First-principles data

According to GGA-PBE, the (100) surface of Nb2Mo3 in C2/m (19.6 Å film) has a mean distance to the closest neighbouring atom of 2.688 Å, a film thickness (nucleus to nucleus) of 17.94 Å and a shortest interatomic distance of 2.542 Å.
At the GGA-PBEsol level, substitutional Sb on the Sn site in kesterite SnZnCu₂S₄ (1 in every 4 substituted) shows a unit cell dimension a of 5.399 Å, a lattice parameter c of 10.78 Å, an average distance from the dopant site to its 4 nearest neighbors of 2.538 Å and a relative change in volume per atom of 0.692 %.
According to HSE06@PBE, a 2D form of GaS has an E_vac − E_VBM of 6.77 eV.
According to PBE+D3(BJ), GaInAs₂(112̄0) surface in P3m1 (film 4.2 angstroms in thickness) has a calculated lowest direct band-gap energy E_dir of 1.784 eV. As measured, bulk Ga0.5In0.5As (alloy, F-43m) has a band gap of 0.75 eV.
According to HSE, a neutral Ga-site vacancy (site 2 of 3) in Al₃Ga₃PSb₅ in P3m1 (supercell of 36 atoms) (remark: doubtful: the step to a band edge, which was taken from another method's bands, may not hold here) has a calculated HOMO-LUMO gap of 0.000 eV.
According to GGA-PBE, L12 Au₃Pd (remark: doubtful) has a density of states within about 0.2 eV of the Fermi energy of 0.308 states/eV per atom and an average Fermi velocity of 8.550 10⁵ m/s.
According to r²SCAN, substitutional P on the O site in Be₂KBO₃F₂ in R32 (1 in every 12 substituted) has a mean distance between the dopant and the closest atom of 1.862 Å and a relative change in volume per atom of 9.227 %.
At the GGA-PBE level, the (10-11) surface of Sb3In2 in P-3m1 (10.7 Å film) shows a work function Φ of 4.38 eV.
According to PBE+U, beta-V₂Mn₂O₇ in C2/m has a maximum local spin moment of 4.633 μ_B. Measurements on V2Mn2O7 (alpha, triclinic, P-1) find an ordered moment of 5.19 μB (single crystal, for Mn, 4 K, single-crystal neutron diffraction refinement).
According to PBE+D3(BJ), a 2D form of VF₄ in P2₁/c (2 layers thick) has a cleaving energy of 0.17 J m⁻².
At the GGA-PBEsol level, a neutral La-site vacancy in CuYLaO₄ in I4mm (supercell of 35 atoms) shows an average outward displacement of the defect's nearest neighbors of 0.103 Å and a largest atomic shift in the host crystal of 0.174 Å.
At the r²SCAN level, RuO2 in P42/mnm shows a unit cell dimension a of 4.480 Å and a lattice parameter c of 3.107 Å. As measured, RuO2 (P42/mnm) has a = 4.497, c = 3.105 Å (rutile).
According to GGA-PBEsol, AlScO₃ in R3c (remark: doubtful) has an effective mass of electrons of 2.74 m_e.
At the GGA-PBE level, GeC in Imm2 shows a density of states within about 0.4 eV of the Fermi energy of 0.284 states/eV per atom.
At the PET-OMat-S (machine-learned potential) level, InGaAlAs3 in Imm2 shows a lowest q = 0 optical phonon frequency ν_opt (minus sign if imaginary) of 56.67 cm⁻¹.
At the GGA-PBEsol level, Ta₂AsP in Imm2 shows a density of states within about 0.2 eV of the Fermi energy of 0.140 states/eV per atom.
According to SevenNet-l3i5 (machine-learned potential), FeSi-type RuSi has a volume of 13.4 Å³ per atom.
According to GGA-PBE, Mo₆C₅ in C2/m has a shortest interatomic distance of 1.995 Å.
At the GGA-PBE level, a 2D form of HfSSe in P3̄m1 (2 layers thick) (remark: doubtful) shows an E_vac − E_CBM of 5.22 eV.
According to MACE-MPA-0 (machine-learned potential), a neutral Y vacancy (site 2 of 2) in Y2ScGaN4 in R3m (32-atom cell, from the pure elements) has a defect formation energy of 6.01 eV.
At the GGA-PBE level, substitutional O on the N site in MoWN₂ in P6̄m2 (25% O-doped, under +1% (0001) epitaxial strain) shows a unit cell dimension a of 2.901 Å, a lattice parameter c of 6.776 Å, an average distance from the dopant site to its 6 nearest neighbors of 2.434 Å and a relative change in volume per atom of 18.21 %.
According to HSE06@PBE, fluorite-type SrCl2 in Fm-3m has a calculated lowest direct band-gap energy E_dir of 6.843 eV. As measured, it has a band gap of 7.5 eV.
According to HSE, SnHf₂S₆ in P1̄ has a calculated band gap Eg of 1.54 eV.
According to r²SCAN, a neutral Al-site vacancy (next to 3 As and 1 P) in Al₃PAs₂ in Imm2 (54-site supercell, all Δμ = 0 relative to the elemental phases) (remark: doubtful) has a defect formation energy of 4.67 eV.
According to PBE+D3(BJ), Li4Mg8GaAg3 in Pm-3m has a calculated band gap Eg of 0.00 eV.
According to PBE+D3, AlIn₄PAs₄(112̄0) surface in R3m (film 4.3 angstroms in thickness) has an E_vac − E_CBM of 3.41 eV.
According to GGA-PBE, substitutional Sb on the Ge site in Al₂YGe₂ in P3̄m1 (1 in every 12 substituted) has an energy of substitution of 0.58 eV.
At the GGA-PBE level, FeMnTe₂(101̄0) surface in P3̄m1 (film 10.8 angstroms in thickness) shows an E_surf of 0.55 J m⁻².
At the GGA-PBEsol level, Cd₄LaNaP₄(1 0 0) surface in P2/m (film 21.0 angstroms in thickness) shows a mean distance to the closest neighbouring atom of 2.643 Å, a film thickness (nucleus to nucleus) of 18.91 Å and a shortest interatomic distance of 2.482 Å.
According to GGA-PBE, clinoenstatite-type MgGeO₃(0 0 1) surface (film 10.3 angstroms in thickness) has a mean distance to the closest neighbouring atom of 1.818 Å, a film thickness (nucleus to nucleus) of 9.127 Å and a shortest interatomic distance of 1.724 Å.
According to PW91, NiNbSi in F4̄3m (remark: doubtful) has a density of states within about 0.4 eV of the Fermi energy of 0.868 states/eV per atom.
According to GGA-PBEsol, substitutional Zn on the Fe site in NiPtCoFe in P2/m (25% Zn doping) has a density of states within about 0.4 eV of the Fermi energy of 0.988 states/eV per atom, a spin polarization near the Fermi level of -46.08 %, a net spin magnetization integrated over the cell of 17.97 μ_B and a maximum local spin moment of 2.831 μ_B.